DFT results

DFT (PBEsol) run on Si(110) slab, 7.7-Å-thick slab passivated with hydrogen (remark: doubtful: it includes the strain energy of another functional's geometry) finished: surface energy referenced to the bulk and molecular H₂ = 0.180 J m⁻²
TPSS run on ordered CdS₀.₅Se₀.₅ in P3m1, substitutional chlorine impurity at the sulfur site, 1 in every 9 substituted (remark: doubtful: it includes the strain energy of another functional's geometry) finished: ΔE_sub = 0.51 eV
PET-OMat-S (machine-learned potential) run on wurtzite BP finished: formation energy per atom = -0.41 eV atom⁻¹; vs experimental value: BP (F-43m): formation enthalpy = -115 kJ/mol (give or take 0.024, from β-rhombohedral boron and white phosphorus, at 298 K, by fluorine combustion calorimetry)
r2SCAN+D3(BJ) run on ordered GaTe₀.₂₅Se₀.₇₅ in P3m1, substitutional arsenic impurity at the selenium site (site 2 of 3), 16.7% As doping (remark: doubtful) finished: total magnetization of the cell = 0.108 μB, maximum site-projected spin moment = 0.041 μB
PET-OMat-S (machine-learned potential) run on rock-salt HfC in Fm-3m, (001) surface, 7.0 Å film finished: γ_surf = 1.75 J m⁻²; vs experimental value: HfC (phase not stated): mean surface energy = 1.825 J/m² (1773 K, multiphase equilibrium)
r2SCAN+SOC run on ordered In₀.₅Ga₀.₅Se in R3m finished: reciprocal of the direction-averaged inverse hole effective mass = 0.199 m_0
PET-MAD-S 1.6+D3(BJ) (machine-learned potential) run on Al2 Ga3 In1 Sb6(010) slab in Cm, 6.6 Å thin film finished: γ_surf = 0.74 J m⁻²
DFT (PBEsol) run on Li5 Mg1(101̄0) slab in P6̄2m, 9.1 Å thin film finished: DOS within ~0.2 eV of EF = 0.551 states/eV per atom
DFT (PBE) run on Nb1 O4 Sc1(100) slab in Pmn2₁, 8.5 Å thin film (remark: doubtful: it includes the strain energy of another functional's geometry) finished: γ_surf = 0.89 J m⁻²
optB88-vdW run on MnP-type ZrTe(100) slab in Pnma, 3.7 Å thin film finished: calculated electronic band gap = 0.00 eV
DFT-LDA run on ordered Sn₀.₂₅Si₀.₂₅Ge₀.₅ in R3m, substitutional aluminum impurity at the tin site, biaxial ε∥ = +3% in (0001) ({111} in cubic indices), 1/7 substitution (remark: doubtful: it includes the strain energy of another functional's geometry) finished: ΔE_sub = 0.32 eV
DFT (PBEsol) run on Ga1 N3 Sc2 in P3̄m1, neutral nitrogen monovacancy (next to 6 Sc), -0.5% biaxial strain in the (0001) plane (cubic {111}), 24-atom supercell finished: calculated widest gap in the density of states around EF = 0.258 eV, calculated energy separation between the highest filled and lowest empty states = 0.000 eV
r2SCAN+D3(BJ)-ATM run on Pt3 S2 Se6 Sn1 in P3m1, neutral sulfur monovacancy (next to 3 Sn), 36-atom supercell, referenced to the pure elements (remark: doubtful: it includes the strain energy of another functional's geometry) finished: defect formation energy = 1.76 eV
RPBE run on C2 Cu1 N2 S2, substitutional iron impurity at the copper site in a sheet, 1 in every 5 substituted (remark: not the ground state) finished: WF = 5.40 eV
PBE+D3 run on 4H-SiC, substitutional gallium impurity at the silicon site (site 2 of 2), 1 in every 16 substituted (remark: doubtful: it includes the strain energy of another functional's geometry) finished: ΔE_sub = 2.54 eV
rev-vdW-DF2 run on Sr2TiSnO6 in I4/m, (100) surface, 11.2 Å film finished: electron affinity (EA) = 3.89 eV
DFT (PBEsol) run on soda niter (NaNO₃) finished: a = 5.118 Å, unit-cell edge length c = 16.55 Å; vs experimental value: a = 5.08, c = 16.84 Å (soda-niter)
rVV10 run on In1 Sb1, (10-10) film, ~12 Å thick, outermost Sb replaced by Bi finished: electron affinity (EA) = 3.90 eV
DFT (PBEsol) run on MgZnO2 in R-3m, (11-20) surface, 6.0 Å film finished: γ_surf = 1.83 J m⁻²
HSE03 run on O2 Zr1, (100) film, around 9 Å in thickness finished: electron affinity (EA) = 1.80 eV
revPBE+D3 run on ordered Mg₀.₅Zn₀.₅Se(112̄0) slab in P3m1, 6.2 Å thin film finished: electron affinity (EA) = 3.39 eV
DFT (PBEsol) run on cubic ReO₃, substitutional fluorine impurity at the oxygen site, 1 in every 24 substituted (remark: doubtful) finished: DOS within ~0.4 eV of EF = 0.270 states/eV per atom
rVV10 run on Ge1 Sb2 Se2 Te2 in R3m, sheet, 1-layer slab finished: cleavage energy = 0.57 J m⁻²
DFT (PBEsol) run on Mg3 P2(112̄0) slab in P3̄m1, 6.2 Å thin film finished: γ_surf = 0.99 J m⁻²